First-principles data

PBEsol+D3(BJ) gives Sr2Ag2AsPO8 in Amm2 a mean atomic volume of 14.1 Å^3/atom. DFT (r2SCAN) predicts that 4H-SiC in P63mc (at 7.5 GPa) has a mean atomic volume of 10.0 Å^3/atom. When SiC (R3m) at ambient pressure is measured, the volume is 10.36 Å³/atom (diffraction).